Calculated properties

Within DFT (LDA), RhCoAl4 (space group P4/mmm, tetragonal) is found to have a cell volume per atom of 15.3 Å³/atom.
Pb3Pt2S4Se (space group Cm) was studied in PW91, where its D(E) averaged from about 0.2 eV below to about 0.2 eV above EF equals 0.402 states/eV per atom.
Within DFT-PBE, rutile GeO2 (+2% axial strain along [100] at fixed cross-section) is found to have a calculated direct band gap of 1.446 eV. Measurements on unstrained GeO2 (rutile, P42/mnm) find a band gap of 4.68 eV (10 K, optical absorption).
VNiCu (space group Imm2, orthorhombic) (+3% [001] uniaxial strain) was studied in DFT (LDA), where its DOS at EF equals 0.677 states/eV per atom, its average Fermi velocity equals 3.445 10⁵ m/s, its E_strain equals 8.000 meV per atom and its tension-positive uniaxial stress equals 7.325 GPa.
Al2YLuO6 (space group Pm, monoclinic) was studied in DFT-PBE, where its cell volume per atom equals 11.7 Å³/atom.
Within DFT-PBE, hexagonal BaVSe3 (-1% (0001) biaxial strain) is found to have a lattice constant a of 6.942 Å, a length of lattice vector c of 6.025 Å, a crystallographic density Dx of 5.617 g/cm^3, a mean NN distance of 2.707 Å, a smallest first-neighbour distance of vanadium of 2.516 Å and a maximum first-shell bond length around vanadium of 2.516 Å. Measurements on unstrained BaVSe3 (P63/mmc) find a = 6.999, c = 5.862 Å (diffraction).
BaSrZr2O6 (space group P4/mmm) was studied in DFT-PBEsol, where its me* equals 0.48 m₀.
Within rigid-ion Morse (force field), ordered Mg0.2Zn0.8O (space group R3m, rhombohedral) (+1.5% (0001) biaxial strain) is found to have a cell volume per atom of 11.9 Å³/atom.
LiBiZrTiO6 (space group Cm, monoclinic) was studied in DFT-r2SCAN, where its cell volume per atom equals 14.5 Å³/atom.
Within DFT-PBE, TlCl (space group Cmcm) (+1% biaxial strain in the (100) plane) is found to have a calculated bandgap energy of 2.24 eV. In experiments on unstrained TlCl (Pm-3m), the band gap is 3.22 eV (indirect).
ordered SnSe0.5Te0.5 (space group C2/m, monoclinic) was studied in HSE06@PBE, where its calculated bandgap energy equals 0.52 eV.
TiTaNbCo9 (space group P4mm, tetragonal) was studied in DFT-PBE, where its E_f equals -0.22 eV/atom.
Within DFT-PBE, Ba3MgP2O (space group P4/mmm, tetragonal) is found to have a cell volume per atom of 32.6 Å³/atom.
Within vdW-DF-C09, NaAgO2 (space group C2/m, monoclinic) is found to have a cell volume per atom of 12.7 Å³/atom.
rutile NbO2 was studied in DFT-r2SCAN, where its D(E) averaged from about 0.2 eV below to about 0.2 eV above EF equals 0.469 states/eV per atom.
Within PET-OMat-S (machine-learned potential), Ta2Nb2CrWN6 (space group P-6, hexagonal) is found to have an isotropic shear modulus μ (Hill approximation) of 124.6 GPa, a Hill Young's modulus EH of 324.8 GPa, an elastic constant C11 of 421.1 GPa, an elastic constant C12 of 219.9 GPa, an elastic constant C13 of 171.0 GPa and an elastic constant C33 of 519.0 GPa.
Within bond-order (force field), Cd3Se2Te (space group P3m1, trigonal) (+0.75% [0001] uniaxial strain) is found to have a cell volume per atom of 29.6 Å³/atom.
Within DFT (LDA), VSnS4 (space group C2/m) (remark: doubtful) is found to have a cell volume per atom of 18.6 Å³/atom.
Within DFT-PBE, cubic BaF2 (space group Fm-3m, cubic) is found to have a calculated bandgap energy of 6.77 eV. Experimentally, it has a band gap of 11.0 eV (cubic fluorite).
Within DFT-r2SCAN, wurtzite GaN (space group P63mc) (+2.4% uniaxial strain along [1-100]) is found to have a lowest optical-branch frequency at the BZ center (negative for an imaginary mode) of 140.1 cm^-1.
Within DFT-PBE, zinc-blende BAs (-2.4% (001) biaxial strain) (remark: without LO-TO splitting) is found to have a highest phonon wavenumber at q = 0 (without LO–TO splitting) of 705 cm^-1. Experimentally, unstrained BAs (zinc blende, F-43m) has a highest zone-centre phonon of 698 cm⁻¹ (single crystal, 294 K, Raman spectroscopy).
Ba3ZrTi2O9 (space group P-3m1, trigonal) (under +3% shear between [0001] and [1-100]) was studied in PET-MAD-S 1.6+D3(BJ) (machine-learned potential), where its E_strain equals 4.086 meV per atom and its tangential stress equals 3.317 GPa.
anatase-type ZrO2 (+1.5% (001) biaxial strain) was studied in DFT-PBEsol, where its static dielectric constant equals 17.2. In experiments on unstrained ZrO2 (phase not stated), the static permittivity is 25 (approximate value).
wurtzite MgO was studied in r²SCAN+D4, where its calculated direct band gap equals 4.118 eV. When MgO (rock salt, Fm-3m) is measured, the band gap is 7.83 eV.